First-principles data

## Cs2GaTaSe4S (C2), start: r²SCAN
G₀W₀@r2SCAN results
minimum direct G0W0 band gap (r2SCAN starting point): 1.41 eV
smallest vertical gap minus band gap by single-shot GW on r2SCAN orbitals: 0.00 eV

## Ac4PoTe5 (Pmc21), start: r²SCAN
G₀W₀@r2SCAN results
minimum direct G0W0 band gap (r2SCAN starting point): 1.21 eV
smallest vertical gap minus band gap by single-shot GW on r2SCAN orbitals: 0.00 eV

## Sr3Mg3Sb4 (I-43d), start: r²SCAN
G₀W₀@r2SCAN results
minimum direct G0W0 band gap (r2SCAN starting point): 1.62 eV
smallest vertical gap minus band gap by single-shot GW on r2SCAN orbitals: 0.07 eV

## MgAl2Te4 (I-4), start: r²SCAN
G₀W₀@r2SCAN results
minimum direct G0W0 band gap (r2SCAN starting point): 3.54 eV
smallest vertical gap minus band gap by single-shot GW on r2SCAN orbitals: 0.00 eV

## KNbTe2 (P63/mmc), start: r²SCAN
G₀W₀@r2SCAN results
minimum direct G0W0 band gap (r2SCAN starting point): 0.89 eV
smallest vertical gap minus band gap by single-shot GW on r2SCAN orbitals: 0.03 eV

## BaCaBe4N4 (P4/nbm), start: r²SCAN
G₀W₀@r2SCAN results
minimum direct G0W0 band gap (r2SCAN starting point): 3.21 eV
smallest vertical gap minus band gap by single-shot GW on r2SCAN orbitals: 0.00 eV

## InGaTe2 (Pnnm), start: r²SCAN
G₀W₀@r2SCAN results
minimum direct G0W0 band gap (r2SCAN starting point): 1.74 eV
smallest vertical gap minus band gap by single-shot GW on r2SCAN orbitals: 0.00 eV

## Be4BPS4 (R3m), start: r²SCAN
G₀W₀@r2SCAN results
minimum direct G0W0 band gap (r2SCAN starting point): 4.76 eV
smallest vertical gap minus band gap by single-shot GW on r2SCAN orbitals: 0.89 eV

## InS (P63/mmc), start: r²SCAN
G₀W₀@r2SCAN results
minimum direct G0W0 band gap (r2SCAN starting point): 1.94 eV
smallest vertical gap minus band gap by single-shot GW on r2SCAN orbitals: 0.00 eV
experiment: InS (β, orthorhombic): smallest direct gap = 2.58 eV

## TaNbO4F2 (Pnma), start: r²SCAN
G₀W₀@r2SCAN results
minimum direct G0W0 band gap (r2SCAN starting point): 4.54 eV
smallest vertical gap minus band gap by single-shot GW on r2SCAN orbitals: 0.00 eV

## Cs4Zn3As2S2 (Cccm), start: r²SCAN
G₀W₀@r2SCAN results
minimum direct G0W0 band gap (r2SCAN starting point): 2.70 eV
smallest vertical gap minus band gap by single-shot GW on r2SCAN orbitals: 0.00 eV

## CaMgSe2 (R-3m), start: r²SCAN
G₀W₀@r2SCAN results
minimum direct G0W0 band gap (r2SCAN starting point): 4.44 eV
smallest vertical gap minus band gap by single-shot GW on r2SCAN orbitals: 0.04 eV

## CdI2-type tin(IV) selenide, start: r²SCAN
G₀W₀@r2SCAN results
minimum direct G0W0 band gap (r2SCAN starting point): 1.96 eV
smallest vertical gap minus band gap by single-shot GW on r2SCAN orbitals: 0.49 eV
experiment: smallest direct gap = 1.62 eV (optical measurement)

## Ge7Si (P-43m), start: r²SCAN
G₀W₀@r2SCAN results
minimum direct G0W0 band gap (r2SCAN starting point): 1.22 eV
smallest vertical gap minus band gap by single-shot GW on r2SCAN orbitals: 0.33 eV

## Tl2TiO3 (Pnma), start: r²SCAN
G₀W₀@r2SCAN results
minimum direct G0W0 band gap (r2SCAN starting point): 3.10 eV
smallest vertical gap minus band gap by single-shot GW on r2SCAN orbitals: 0.00 eV

## BeSc2Te4 (Pnma), start: r²SCAN
G₀W₀@r2SCAN results
minimum direct G0W0 band gap (r2SCAN starting point): 1.63 eV
smallest vertical gap minus band gap by single-shot GW on r2SCAN orbitals: 0.00 eV

## ilmenite-type ZnTiO3 (R-3), start: r²SCAN
G₀W₀@r2SCAN results
minimum direct G0W0 band gap (r2SCAN starting point): 5.14 eV
smallest vertical gap minus band gap by single-shot GW on r2SCAN orbitals: 0.02 eV
experiment: band gap = 3.06 eV

## Bi2In3OF13 (P-1), start: r²SCAN
G₀W₀@r2SCAN results
minimum direct G0W0 band gap (r2SCAN starting point): 4.47 eV
smallest vertical gap minus band gap by single-shot GW on r2SCAN orbitals: 0.14 eV

## In2Ga7AlAs10 (P1), start: r²SCAN
G₀W₀@r2SCAN results
minimum direct G0W0 band gap (r2SCAN starting point): 1.42 eV
smallest vertical gap minus band gap by single-shot GW on r2SCAN orbitals: 0.00 eV

## CaB2C2 (I4/mcm)
G₀W₀@r2SCAN results
minimum direct G0W0 band gap (r2SCAN starting point): 1.62 eV
smallest vertical gap minus band gap by single-shot GW on r2SCAN orbitals: 0.60 eV

## Hf3Zr5O15 (P1), start: r²SCAN
G₀W₀@r2SCAN results
minimum direct G0W0 band gap (r2SCAN starting point): 2.20 eV
smallest vertical gap minus band gap by single-shot GW on r2SCAN orbitals: 0.12 eV

## NaNd3Al2O8 (Amm2)
G₀W₀@r2SCAN results
remark: 4f levels left out
minimum direct G0W0 band gap (r2SCAN starting point): 5.40 eV
smallest vertical gap minus band gap by single-shot GW on r2SCAN orbitals: 0.00 eV

## Cs8Pb7SnO12 (P1), start: r²SCAN
G₀W₀@r2SCAN results
minimum direct G0W0 band gap (r2SCAN starting point): 3.91 eV
smallest vertical gap minus band gap by single-shot GW on r2SCAN orbitals: 0.00 eV

## Mg5Bi2Te2 (P-4m2), start: r²SCAN
G₀W₀@r2SCAN results
minimum direct G0W0 band gap (r2SCAN starting point): 2.06 eV
smallest vertical gap minus band gap by single-shot GW on r2SCAN orbitals: 0.03 eV